* hexagonal Ga<sub>3</sub>InZn<sub>2</sub>Mg<sub>12</sub> (P-6): MS2 density of states within about 0.4 eV of the Fermi level 0.386 states/eV per atom
* rhombohedral Ti<sub>6</sub>NO (R-3): DFT (r2SCAN) density of states within about 0.4 eV of the Fermi level 0.647 states/eV per atom
* orthorhombic Ti<sub>2</sub>WHfO<sub>8</sub> (Cmmm), (0 1 0) surface, 10.0 Å film: DFT-PBEsol density of states within about 0.2 eV of the Fermi level 0.640 states/eV per atom
* monoclinic Ni<sub>8</sub>Pt<sub>2</sub>Fe (C2/m): EAM (force field) bulk modulus 187 GPa
* rhombohedral TlLaSSe (R3m), (11-20) surface, 6.4 Å film: rMS-RPBEl electron affinity 2.50 eV
* tetragonal ZnCu<sub>6</sub>Pt (P4/mmm): DFT (r2SCAN) lattice constant a 5.172 Å, lattice constant c 3.653 Å
* trigonal PtRbO<sub>6</sub>I (P312): DFT (r2SCAN) volume 16.6 Å³/atom
* AuGaBrI3 (P1): DFT (LDA) (remark: doubtful: it includes the strain energy of another functional's geometry) formation energy -0.65 eV/atom
* TiAu4 (I4/m), (100) surface, 9.7 Å film: DFT (LDA) work function 5.40 eV
* tetragonal Y<sub>2</sub>Sb<sub>4</sub>O<sub>8</sub>BrCl (I4/mmm): hybrid DFT (HSE06) theoretical band gap 1.50 eV
* monoclinic V<sub>2</sub>PtSe<sub>6</sub> (C2/m): HSE06+D3(BJ) density of states within about 0.4 eV of the Fermi level 0.303 states/eV per atom, spin polarisation near the Fermi level 43.30 %, largest spin moment on one atom 1.571 μB
* monoclinic SnHf<sub>2</sub>S<sub>5</sub>Se (Cm), nanosheet, 1 layer: HSE06+D3(BJ) ionization potential 6.89 eV
* AgAlTe2 (I-42d), Cd substituting for Al, 1 in 8: DFT-PBEsol substitution energy 0.82 eV
* orthorhombic Al<sub>3</sub>PAs<sub>2</sub> (Cmc2<sub>1</sub>): SevenNet-0 (machine-learned potential) (remark: without LO-TO splitting) highest zone-center phonon 388 cm-1
* β-lutetium pyrosilicate, Nb replacing Si, 1 in 6: hybrid DFT (HSE06) theoretical widest gap near the Fermi level 4.085 eV, theoretical gap between filled and empty levels 2.010 eV, net spin moment of the cell 1 μB [experiment: undoped Lu2Si2O7 (C2/m): optical gap 7.15 eV (10 K, exciton peak in synchrotron VUV luminescence excitation)]
* orthorhombic Sn<sub>2</sub>Ni (Pnma), (1 0 0) surface, 10.1 Å film: OFR2 density of states within about 0.2 eV of the Fermi level 0.628 states/eV per atom